First-principles data

r2SCAN+rVV10 predicts that SbTe2 (P-3m1) has a mass density of 6.56 g/cm³, a formation energy with respect to competing phases of 69 meV/atom, an energy of cohesion of 2.64 eV atom⁻¹ and an electronic density of states at the Fermi level N(E_F) of 0.68 per eV per atom. r2SCAN meta-GGA gives a (013)-oriented Sr3Cu4Ge4 surface (Immm) a surface energy γ of 0.96 J/m2. Experiment gives Ga4As3P (alloy, F-43m) a band gap of 1.72 eV (film, photoluminescence). GW (G0W0 from r2SCAN) predicts that Ga4As3P (P-43m) (start: r²SCAN) has a computed bandgap of 1.79 eV. r2SCAN meta-GGA predicts that a (13-41)-oriented Nb3Mo3Al2 surface (R32) has a surface energy γ of 2.66 J/m2. the study of doping limits (r2SCAN, against HSE06's band edges) predicts that TiSn4O10 (P-1) has an n-type doping limit below the conduction band minimum of -0.74 eV and a p-type Fermi level limit above E_v of 1.04 eV. r2SCAN, against HSE06's band edges predicts that the point defect Al_Ge in Ag2CdGeS4 (Pna21) has a donor ionization energy of 1.81 eV, an acceptor level above the VBM of 0.20 eV and a deepest defect transition level, from the nearer of the VBM and CBM of 0.20 eV. r2SCAN+rVV10 gives Ag16AuSn7Se16S8 (Pm) a volume of 25.4 Å³ per atom. r2SCAN meta-GGA gives a (120)-oriented orthorhombic LuGaO3 surface a surface energy γ of 1.60 J/m2. HSE06 hybrid DFT gives thallium antimony telluride (R-3m) a magnetic moment per atom of 0.00 μB per atom. r2SCAN meta-GGA predicts that Sc2Pt3Si5 (Ibam) has a bulk modulus K of 160 GPa. r2SCAN meta-GGA predicts that Ca3Ag3Zn2 (Cmcm) has a bulk modulus K of 49 GPa. HSE06 hybrid DFT predicts that Pb8Ti7SnO32 (Fmm2) has a magnetic moment per atom of 0.00 μB per atom. revTPSS gives Th6MnTl2 (P-62m) a ΔE_f of -0.10 eV atom⁻¹. Experiment gives HfO2 (phase not stated) a density of 10 g/cm³ and a cohesive energy of 7.815 eV per atom (heats of formation). r2SCAN meta-GGA predicts that HfO2 (Cc) (no spin) has a mass density of 10.28 g/cm³ and an energy of cohesion of 7.79 eV atom⁻¹. G0W0 from r2SCAN gives Sc4Hf3O12 (P-1) (start: r²SCAN) a G0W0-corrected r2SCAN minimum direct band gap of 6.75 eV and a ΔE_g (direct minus fundamental, G0W0 from r²SCAN) of 0.04 eV. r2SCAN+rVV10 predicts that a (110)-oriented Nb3Mo7 surface (C2/m) has an electron work function of 4.17 eV. r2SCAN meta-GGA predicts that Pd4Pt5Al4 (I4/m) has a volume of 14.6 Å³ per atom. r2SCAN+rVV10 predicts that Zr4BN3 (Cmcm) has a bulk modulus K of 240 GPa. r2SCAN meta-GGA predicts that NbCrSi (P-62m) has a bulk modulus K of 173 GPa. r2SCAN+rVV10 gives ScInSe3 (Cmc21) a magnetic moment per atom of 0.00 μB per atom. Experimentally, Cr2O3 (R-3c) has a shear modulus of 129 GPa and a Young's modulus of 314 GPa (experimental value quoted through Pina et al.). r2SCAN+U predicts that chromium(III) oxide (R-3c) has a shear modulus of 120 GPa and a Young's modulus E of 308 GPa. r2SCAN meta-GGA predicts that Pt15Sc16SbO56 (R-3m) has a volume of 11.0 Å³ per atom. r2SCAN meta-GGA predicts that Cs2HgO2 (I4/mmm) has a computed E_g^dir of 2.72 eV. r2SCAN meta-GGA gives a (101)-oriented ThPt2Ge2 surface (P4/nmm) an electron work function of 3.41 eV.